Compound & Symmetry & Case & Method & Remark & Result & observed \\
\hline
monoclinic Sc$_2$TlO$_4$F & C2/m & - & HSE06 & - & calculated lowest direct bandgap 3.423 eV & - \\
trigonal Mg$_3$Mn$_3$Se$_4$Te$_2$ & P3m1 & - & HSE06 & not the ground state & magnetic moment 1.2 μB/atom & - \\
tetragonal BaVO$_2$H & P4/mmm & - & HSE06 & - & formation enthalpy -2.2 eV per atom & - \\
orthorhombic NiSc & Cmcm & - & AM05 & - & volume 16 Å³/atom & NiSc (Pm-3m): volume = 15.94 Å³/atom (diffraction) \\
triclinic CdZnSi$_2$Sb$_3$P & P1 & - & PBEsol & - & bulk modulus 60 GPa & - \\
orthorhombic GaAl$_4$As$_4$Sb & Imm2 & on the lattice of InAl4As4Sb & GW (G₀W₀@r²SCAN) & - & calculated lowest direct bandgap 1.928 eV & - \\
hexagonal Mg$_7$In & P$\bar{6}$m2 & - & PET-MAD-S 1.6 (machine-learned potential) & - & elastic modulus C$_{44}$ 20.01 GPa; Poisson's ratio (Voigt–Reuss–Hill average) 0.281; isotropic aggregate V$_P$ 5.060 km s⁻¹; transverse wave speed c$_T$ in a polycrystalline solid 2.791 km s⁻¹; elastic-constant Debye temperature T$_D$ 327.9 K & - \\
monoclinic LaGa$_2$AlSb$_4$ & C2/m & on the lattice of InGa2AlSb4 & MACE-MPA-0 (machine-learned potential) & without LO-TO splitting & ω$_{max}$(Γ) 230 cm⁻¹ & - \\